{"formula": "wurtzite CdS", "sg": "P6_3mc", "xc": "PBE0", "electronic permittivity": 5.05, "experimental value": "electronic permittivity 5.2 (wurtzite, averaged)"}
{"formula": "SrGa2S4", "sg": "Fddd", "xc": "RPBE", "electronic permittivity": 4.94}
{"formula": "tetragonal KN3", "sg": "I4/mcm", "case": "on the r2SCAN structure", "xc": "r2SCAN with independent particles and HSE06's gap", "electronic permittivity": 3.01, "experimental value": "electronic permittivity 2.3"}
{"formula": "Ba3V4O13 (barium vanadium oxide)", "sg": "C2/c", "xc": "HSE06+D3", "electronic permittivity": 3.22}
{"formula": "rock-salt PbS", "xc": "r²SCAN", "electronic permittivity": 14.0, "experimental value": "electronic permittivity 18.5 (NaCl type)"}
{"formula": "orthorhombic CuGeO3", "xc": "GGA-PBE", "electronic permittivity": 5.14, "experimental value": "electronic permittivity 3 (along y)"}
{"formula": "orthorhombic CsPbBr3", "sg": "Pnma", "xc": "r2SCAN+D3", "electronic permittivity": 4.06}
{"formula": "KI (potassium iodide)", "sg": "Fm-3m", "xc": "r2SCANh", "electronic permittivity": 2.69, "experimental value": "electronic permittivity 2.69 (rock-salt, square of optical refractive index)"}
{"formula": "MgGa2S4 (magnesium gallium sulfide)", "sg": "C2/c", "xc": "PBE+D3", "electronic permittivity": 5.81}
{"formula": "SrGa2O4 (strontium gallium oxide)", "sg": "P2_1/c", "case": "on the r2SCAN+rVV10 structure", "xc": "r²SCAN", "electronic permittivity": 3.19}
{"formula": "gamma-CuI", "sg": "F-43m", "xc": "HSE06+D3", "electronic permittivity": 5.14, "experimental value": "electronic permittivity 5.5 (optical dielectric constant)"}
{"formula": "YAG (Y3Al5O12)", "sg": "Ia-3d", "xc": "HSEsol", "electronic permittivity": 3.32, "experimental value": "electronic permittivity 3.5 (garnet)"}
{"formula": "hexagonal perovskite Ba5Nb4O15", "xc": "r2SCAN+D3", "electronic permittivity": 4.66}
{"formula": "Er-211 (BaEr2CuO5)", "case": "on the r2SCAN structure", "xc": "PBEsol+U", "remark": "on the structure from r²SCAN", "electronic permittivity": 5.17}
{"formula": "Li2GeO3", "sg": "Cmc2_1", "case": "on the r2SCAN structure", "xc": "GGA-PBEsol", "remark": "on the structure from r²SCAN", "electronic permittivity": 3.05}
{"formula": "fergusonite LaNbO4", "sg": "C2/c", "xc": "HSEsol", "electronic permittivity": 4.28}
{"formula": "kotoite (Mg3(BO3)2)", "xc": "GGA-PBE", "electronic permittivity": 2.89}
{"formula": "C", "sg": "Fd-3m", "case": "on the r2SCAN structure", "xc": "HSE", "remark": "on the structure from r²SCAN", "electronic permittivity": 5.59, "experimental value": "electronic permittivity 5.7 (diamond)"}
{"formula": "griceite (LiF)", "xc": "PBE+D3", "electronic permittivity": 2.06, "experimental value": "electronic permittivity 1.92 (rock salt)"}
{"formula": "magnesite (MgCO3)", "sg": "R-3c", "xc": "r2SCANh", "electronic permittivity": 2.61}
{"formula": "paraelectric SbSI", "case": "on the r2SCAN+D4 structure", "xc": "r²SCAN", "electronic permittivity": 8.76, "experimental value": "SbSI (phase not stated): electronic permittivity 10 (along c, 295 K)"}
{"formula": "c-In2O3", "case": "on the r2SCAN structure", "xc": "r2SCAN with independent particles and r2SCAN's gap", "electronic permittivity": 4.31, "experimental value": "electronic permittivity 4.08 (single crystal)"}
{"formula": "perovskite RbMnF3", "sg": "Pm-3m", "xc": "GGA-PBE", "electronic permittivity": 2.64, "experimental value": "electronic permittivity 2.09 (single crystal, infrared reflectivity at room temperature)"}
{"formula": "Ba2GdNbO6", "sg": "I4/m", "xc": "B3LYP", "electronic permittivity": 4.23}